DFT results

compound  symmetry  system  method  remark  result  expt.
orthorhombic Hf2PbGeO8  Cmm2  constrained to the Hf2SnGeO8 lattice  r²SCAN  -  mean distance to the nearest neighbour 1.958 Å; mean distance from the Pb site to its 6 nearest neighbours 2.134 Å  -
cubic BeZn3S4  P-43m  -  r2SCAN+D3(BJ)  -  calculated smallest direct gap 3.477 eV  -
orthorhombic Sr2AgZn  Amm2  -  HSE  without LO-TO splitting  top optical phonon 122 cm-1  -
trigonal TaReS3Te  P3m1  -  HSE06+D3(BJ)  -  energy of formation -0.60 eV/atom  -
cubic HfNb3CN3  Pm-3m  -  PBEsol+DMFT  -  largest lasting moment of a d shell in the paramagnet 0.115 μB; largest instantaneous moment of a d shell 1.621 μB; mass enhancement of the quasiparticles 1.104  -
hexagonal Al4SiC4  P63mc  +1% [1-100] uniaxial strain  HSE  without LO-TO splitting  top optical phonon 929 cm-1  -
ScInN2  P-4m2  -  GGA-PBEsol  without LO-TO splitting  top optical phonon 589 cm-1  -
SrZnO2  Pnma  -  HSE  -  lattice constant a 5.848 Å; lattice constant b 3.334 Å; lattice constant c 11.33 Å; density 5.562 g/cm³; mean distance to the nearest neighbour 2.115 Å; shortest distance from Zn to its first shell of neighbours 1.950 Å  a = 5.84, b = 3.35, c = 11.37 Å (diffraction, on the paper's own axes)
trigonal CaTlO6I  P312  -  DFT-LDA  -  volume 14.1 Å³/atom  -
Be2Hg4TeSe5  Cm  -4.5% biaxial strain in the (001) plane  GGA-PBEsol  -  lowest optical phonon at the zone centre (negative if imaginary) 24.12 cm⁻¹  -
SrCaNI  R-3m  -  DFT-LDA  -  bulk modulus 58 GPa  -
triclinic RbLi2BiBr3Cl3  P1  -0.5% biaxial strain parallel to (100)  DFT-LDA  -  volume 29.3 Å³/atom  -
monoclinic SrNb2O6  C2/m  -  GGA-PBEsol  -  mean electron mass 1.09 m_e  -
hexagonal ordered W0.8Mo0.2C  P-6m2  -  PET-OMat-S (machine-learned potential)  -  energy of formation -0.18 eV/atom  -
GeSi2  Imma  +1% uniaxial strain along [010]  GGA-PBEsol  without LO-TO splitting  top optical phonon 491 cm-1  -
Mg2Zn4S2TeSe3  C2  -  HISS  -  calculated band gap 2.95 eV  -